Formula; Space group; Case; Functional; Remark; Result; experiment
ordered Mg0.5Cd0.5S; R3m; at 1.5 GPa; HSE12; -; calculated direct band gap 3.366 eV; -
Ba4Sr2Te3S3; Cm; -; r²SCAN; -; "orientationally averaged effective hole mass (harmonic average) 0.500 m₀; mixing energy relative to Ba2SrS3 and Ba2SrTe3 in the P-3m1 structure 61.68 meV/atom"; -
La2CuGaAl6; P4mm; -; LAK; doubtful; near-Fermi-level density of states (DOS, window half-width ≈ 0.2 eV) 0.351 states/eV per atom; -
V2Ru; P-3m1; -; DFT-LDA; -; near-Fermi-level density of states (DOS, window half-width ≈ 0.2 eV) 0.580 states/eV per atom; -
Be3Zn5S7Se; P3m1; -; r²SCAN; -; electron band mass 0.26 m₀; -
LiMg3Zn6Al2; R3m; -; r²SCAN; -; "density 4.442 g/cm3; mean distance to the closest neighbouring atom 2.726 angstrom; unit-cell parameter a 5.186 angstrom; lattice parameter c 25.33 angstrom; average nearest-neighbor distance around Mg (CN = 16) 3.074 angstrom; average nearest-neighbor distance around Li (CN = 16) 3.063 angstrom"; -
NbMoCuAl5; Pmm2; -; MACE-MPA-0 (machine-learned potential); -; average volume per atom 15 Å³ per atom; -
RbK3Tl2I6; C2; -; PET-MAD-S 1.6 (machine-learned potential); -; bulk modulus B 12 GPa; -
KZnAs; P4/nmm; -; N12; -; formation energy from the elements -0.3 eV per atom; -
Mg2CdO3; P-3m1; +1.6% biaxial strain in the (10-10) plane; r²SCAN; -; "ΔE vs. the undeformed cell 5.123 meV/atom; average in-plane normal stress (+ tensile, − compressive) 5.009 GPa"; -
Ca2Pd3Si; R-3m; -; HISS; -; "near-Fermi-level density of states (DOS, window half-width ≈ 0.2 eV) 0.165 states/eV per atom; modulus of rigidity (Hill average) 36.37 GPa; E_Hill 97.03 GPa; elastic constant C11 159.2 GPa; elastic constant C12 61.13 GPa; elastic constant C13 62.37 GPa"; -
C54 TiGe2; Fddd; +1% biaxial strain in the (001) plane; PET-MAD-S 1.6 (machine-learned potential); -; lowest optical phonon frequency at Γ (imaginary shown as negative) 74.33 1/cm; -
Sc2Pt3Zn; P-3m1; -; HSE; -; lowest optical phonon frequency at Γ (imaginary shown as negative) 48.62 1/cm; -
Hf3Co3Ni3In2Ga; Imm2; -; HSE; doubtful: it includes the strain energy of another functional's geometry; mixing energy relative to HfCoNiIn and HfCoNiGa in the F-43m structure -93.72 meV/atom; -
CsTlO2; R-3m; -2.25% biaxial strain in the (0001) plane, other dimensions held; GGA-PBEsol; -; "lowest optical phonon frequency at Γ (imaginary shown as negative) 55.42 1/cm; one-third of the trace of the high-frequency dielectric tensor 5.548; directionally averaged long-wavelength refractive index 2.356"; -
KBiSe2; R3m; -; HSE; -; calculated direct band gap 2.082 eV; KBiSe2 (alloy, Fm-3m): band gap = 0.84 eV (diffuse reflectance)